orthorhombic CaLaSi2(0 0 1) (#38)
functional: r2SCAN meta-GGA
surface energy γ: 0.7 J/m2

cubic Ac2O7Sn2 (#227), V_{O}⁰ center
functional: r2SCAN meta-GGA
M_tot(with vacancy) − M_tot(pristine): 0.00 μB

hexagonal Ga2In2MgO7 (#186)
functional: r2SCAN meta-GGA
volumetric mass density: 6.05 g cm⁻³
energy relative to the most stable decomposition products: 33 meV/atom
energy of cohesion: 4.81 eV atom⁻¹

orthorhombic Ca3Pt (#62), H_{i} center
functional: r2SCAN meta-GGA
binding energy of a single interstitial H atom: 0.87 eV
ΔV_rel(H_i): -7.8 Å³
M_tot(host cell + one H atom) − M_tot(host cell): 0.00 μB

Pd2In3Sn (Pn-3m)
functional: r2SCAN meta-GGA
ΔHf: -0.5 eV atom⁻¹

Ce2SnS5 (Pbam)
functional: r²SCAN, with faces that a learned potential relaxed and DFT didn't
formation energy of a 5 nm nanoparticle from MLIP-relaxed slabs (no DFT relaxation): -1.548 eV atom⁻¹

germanium alloyed with 50% silicon and grown at 750 °C with 10^17.9 gallium atoms per cubic centimeter
functional: VASP (PBEsol)
log₁₀ of the valence-band hole concentration in cm⁻³: 18.23
acceptor binding energy: 0.0221 eV
log₁₀ solid solubility (cm⁻³): 20.52
μ − μ_sat: -0.842 eV

orthorhombic GaIrLu(2 1 0) (#62)
functional: RPBE
DFT-RPBE CO dissociation barrier starting from the gas-phase molecule: 0.75 eV
DFT-RPBE CO dissociation barrier relative to the adsorbed molecule: 2.32 eV
RPBE energy of the CO dissociation transition state relative to the gas-phase molecule and clean surface: 0.75 eV
DFT-RPBE adsorption energy Ead of molecularly adsorbed CO: -1.57 eV
final-state energy EFS for CO dissociation (adjacent fragments, RPBE): -0.06 eV

tetragonal AuBa (#141)
functional: DFT (PBE)
volumetric mass density: 8.06 g cm⁻³
energy of cohesion: 3.19 eV atom⁻¹
electronic DOS g(EF): 0.82 per eV per atom

tetragonal LaPtSi3 (#129)
functional: r2SCAN meta-GGA
ΔHf: -0.8 eV atom⁻¹

trigonal In2Se24Sm11Tl11 (#164)
functional: r²SCAN+rVV10
volumetric mass density: 7.07 g cm⁻³
energy relative to the most stable decomposition products: 19 meV/atom

tetragonal Ga2La2Mg (#127)
functional: DFT (PBEsol)
volumetric mass density: 5.66 g cm⁻³
electronic DOS g(EF): 1.29 per eV per atom

hexagonal Pt2Y (#194)
functional: r2SCAN meta-GGA
volumetric mass density: 14.16 g cm⁻³
energy relative to the most stable decomposition products: 96 meV/atom
energy of cohesion: 6.28 eV atom⁻¹
electronic DOS g(EF): 0.45 per eV per atom

rhombohedral S7Sn2Zr2 (#166), V_{S}⁰ center, at the S-rich extreme
functional: r²SCAN+rVV10
ΔEf: 0.8 eV

beta-B2O3
functional: PET-OMat, on slabs that it relaxed and DFT didn't
average surface energy of the equilibrium crystal shape from slabs relaxed only with a machine-learning potential: 0.57 J/m2
fraction of the equilibrium crystal shape covered by its dominant {hkl} family, from slabs relaxed only with a machine-learning potential: 35 %
equilibrium morphology flatness (slabs optimized with a machine-learning force field alone): 1.4
equilibrium morphology elongation from slabs optimized solely with a machine-learned force field: 1.19
Wulff shape sphericity from slabs relaxed only with a machine-learned potential: 0.87

orthorhombic B4ThV (#65)
functional: r2SCAN meta-GGA
atomic volume: 11 Å³ per atom

orthorhombic GeIr2Si (#26)
functional: r2SCAN meta-GGA
ΔHf: -0.5 eV atom⁻¹

InAs on AlGa3Sb4 at +0.25% strain, cation first
functional: VASP (LAK)
remark: positive if it keeps its carrier in the second material
valence band offset: 0.510 eV
CB offset: -0.769 eV

cubic PZr (#225)
functional: r²SCAN+rVV10
net spin moment: 0.0 Bohr magnetons per atom

trigonal Pd2PtRb2 (#164)
functional: r2SCAN meta-GGA
volumetric mass density: 5.12 g cm⁻³
energy relative to the most stable decomposition products: 10 meV/atom
energy of cohesion: 3.17 eV atom⁻¹
electronic DOS g(EF): 0.49 per eV per atom

trigonal C3Sn3Ti5 (#156)
functional: r2SCAN meta-GGA
atomic volume: 15 Å³ per atom

SnSe:Na ([Na] = 10^19.6 cm⁻³, growth temperature 300 °C, anion share 1)
functional: VASP (PBEsol)
remark: an upper limit
log₁₀(compensating charge density/cm⁻³): 12

hexagonal Ca2InN (#194)
functional: r²SCAN+rVV10
net spin moment: 0.0 Bohr magnetons per atom

orthorhombic MgN2Zn2 (#51)
functional: r2SCAN meta-GGA
atomic volume: 12 Å³ per atom

Si: silicon with 1 C, 2 N and 1 H added, and 1 Si removed, in charge state +1, structure 9fe6ea
functional: our DFT code (PBEsol)
E − E_start: -2.01 eV

ThCr2Si2-type KNi2Se2 (#139)
functional: DFT (PBE)
ΔHf: -0.5 eV atom⁻¹

tetragonal Al2S4Sr (#97)
functional: r2SCAN meta-GGA
volumetric mass density: 2.71 g cm⁻³
energy relative to the most stable decomposition products: 27 meV/atom
energy of cohesion: 4.65 eV atom⁻¹

1T-HfS2(0001) (#164)
functional: r²SCAN+rVV10
surface energy γ: 0.1 J/m2

tetragonal Cu2GeMgTe4 (#82)
functional: r²SCAN+rVV10
net spin moment: 0.0 Bohr magnetons per atom

delafossite AgO2Yb
functional: r2SCAN meta-GGA
atomic volume: 16 Å³ per atom
experimental value: volume 14.95 Å³/atom (diffraction)

β-MoNi4
functional: r2SCAN meta-GGA
atomic volume: 11 Å³ per atom
experimental value: volume 11.66 Å³/atom (diffraction)

CaSi2B2O8 (P21/c)
functional: r2SCAN meta-GGA
net spin moment: 0.0 Bohr magnetons per atom